Computed values

| Formula | Symmetry | Case | Theory | Remark | Result | lab value |
|---|---|---|---|---|---|---|
| Al₄Sr | - | (100) slab, ca. 9 Å thick, outermost strontium exchanged for barium | RPBE | - | work function 3.36 eV | - |
| Li₂HOI | Pnma, no. 62 | - | MACE-MPA-0 (machine-learned potential) | - | E_form -1.59 eV/atom | - |
| (001)-oriented SnTi₂GeO₈ surface | Immm, no. 71 | slab thickness = 9.8 Å | DFT (r2SCAN) | - | electron affinity (EA) 5.64 eV | - |
| ScInN2 | Pmmn | - | DFT-PBEsol | - | hole effective mass mh* harmonically averaged over directions 0.569 m0 | - |
| MoGeSi | I4mm, no. 107 | W at the Mo position, 1-in-9 replacement | DFT-PBE | - | substitution energy 0.56 eV | - |
| ordered In₀.₅Ga₀.₅Te | I222, no. 23 | - | DFT (LDA) | - | highest zone-center phonon frequency of the computed cell 205.9 cm^-1 | - |
| (111)-oriented antifluorite K₂S surface | - | slab thickness = 4.3 Å | DFT (LDA) | - | electron affinity (EA) 0.52 eV | - |
| (110)-oriented GaP surface | - | slab thickness = 17.3 Å | vdW-DF-C09 | - | electron affinity (EA) 4.20 eV | electron affinity 3.74 eV ((110) face, photoemission ionisation energy less the band gap) |
| IrCoW | Imma, no. 74 | - | DFT-PBEsol | - | volume per atom 13.4 Å³ per atom | - |
| rhombohedral Sb₂Se₃ | - | nanosheet, 3L | LDA (VWN) | doubtful: the gap is so narrow that the bands may be crossed or inverted | calculated band gap 0.10 eV | bulk Sb2Se3 (phase not stated): band gap 1.2 eV (direct, approximate) |
| (110)-oriented 3C-SiC surface | F4̄3m, no. 216 | 6.2-Å-thick slab passivated with hydrogen | PBE+D3(BJ) | - | ionization potential 5.15 eV | - |
| Ga₃P₃H₂ | R3m, no. 160 | nanosheet, 2L | DFT (LDA) | doubtful | ionization potential 2.91 eV | - |
| (001)-oriented Al₄Co₃ surface | C2/m, no. 12 | slab thickness = 13.5 Å | DFT-PBEsol | - | N(E) within ~0.2 eV of EF 0.985 states/eV per atom | - |
| YLuLa₂O₆ | Pm, no. 6 | - | DFT (r2SCAN) | - | me* 1.26 m0 | - |
| (112̄0)-oriented AlInO₃ surface | R3m, no. 160 | slab thickness = 6.6 Å | MACE-MPA-0 (machine-learned potential) | - | surface energy 1.10 J m⁻² | - |
| AlGaSc₂N₄ | I4̄, no. 82 | - | DFT-PBEsol | - | lattice constant a 4.682 angstrom; c-axis length 9.132 angstrom | - |